Calculated properties

formula  space group  system  theory  result  observed
B11 TiAg  P4/nmm  (001) biaxial strain, ε = +1.5%  DFT-PBE  cell length a 2.956 Å; c 8.094 Å; theoretical density 7.315 g/cm3; average nearest-neighbor distance ⟨d$_{NN}$⟩ 2.871 Å; shortest Ag–neighbor distance in the first coordination shell 2.944 Å; first-shell Ag bond distance (max.) 2.956 Å  unstrained TiAg (P4/nmm): a = 2.903 Å
CsAu$_{2}$Br$_{3}$  Cmcm  -  DFT-PBE  cell length a 10.95 Å; b 14.11 Å; c 5.653 Å; theoretical density 5.832 g/cm3; average nearest-neighbor distance ⟨d$_{NN}$⟩ 2.852 Å  -
AlTaSe$_{4}$  P$\bar{6}$m2  at 1.5 GPa  PBE+D3(BJ)  cell length a 3.450 Å; c 23.51 Å; theoretical density 7.179 g/cm3; average nearest-neighbor distance ⟨d$_{NN}$⟩ 2.564 Å; shortest Ta–neighbor distance in the first coordination shell 2.594 Å; first-shell Ta bond distance (max.) 2.601 Å  -
Pd  Fm-3m  -  DFT-PBEsol  cell length a 3.879 Å; theoretical density 12.11 g/cm3; average nearest-neighbor distance ⟨d$_{NN}$⟩ 2.743 Å  a = 3.881 Å, density = 11.9 g/cm³